Simulation summary

Al4AsGaN4 [I-4m2]
functional: r²SCAN
calculated E_gap: 0.00 eV

AlCuNi [Imma]
functional: MACE-MPA-0 (machine-learned potential)
cell volume per atom: 12.8 Å³ per atom

YLuCl2Br4 [C2], +1.5% biaxial strain in the (001) plane
functional: HSE06+D3
calculated E_gap: 5.50 eV

S5Sn4Te3 [P3m1]
functional: rev-vdW-DF2
formation energy per atom: -0.30 eV/atom

monoclinic benzene (C6H6), at 1 GPa
functional: HSE06+D3
CBM effective mass: 1.23 m_e

CdFeC2O6 [R-3], spins alternating (10-11) planes
functional: HSE06
net spin moment: 0.00 Bohr magnetons per atom

AgK5O2Se [P4/mmm], uniaxial [001] strain of -2%
functional: r²SCAN
CBM effective mass: 1.11 m_e

AlIn3N5Sc [R3m]
functional: SevenNet-0 (machine-learned potential)
formation energy per atom: -0.52 eV/atom

RuY [Pm-3m], [111] axis strained by -2.25%, remaining dimensions unchanged
functional: AM05
calculated E_gap: 0.00 eV

BrCd2Cl3O4Pb4 [P1], (010) biaxial strain, ε = -1.5%
functional: HSE06
calculated Eg^dir: 3.518 eV
harmonic mean of the directional hole effective masses: 1.122 m_e

Mn6CAs2 [P-31m], at 10 GPa
functional: mBEEF
remark: doubtful: the cell isn't fully relaxed
cell volume per atom: 11.6 Å³ per atom

B6CrTa4V [P2/m]
functional: HSE06
calculated E_gap: 0.00 eV

AgCaClTe [R-3m]
functional: PET-MAD-S 1.6+D3(BJ) (machine-learned potential)
remark: without LO-TO splitting
ω_max(Γ): 224 cm^-1

C8H6S2 [P21/c], uniaxial [001] strain of -1.5%
functional: PET-OMat-S+D3(BJ) (machine-learned potential)
cell volume per atom: 11.6 Å³ per atom
expt.: unstrained C8H6S2 (P21/c): volume 11.96 Å³/atom (173 K, diffraction)

Co3Mn3Ni2Pt2 [P4mm]
functional: PET-OMat-S (machine-learned potential)
remark: without LO-TO splitting
ω_max(Γ): 258 cm^-1

Fe17La2 [R-3m]
functional: HSE06
electronic DOS in a window of about ±0.4 eV centered on the Fermi energy: 0.430 states/eV per atom
spin polarisation of the electronic states near the Fermi level: -41.78 %
highest spin moment of any atom: 3.018 Bohr magnetons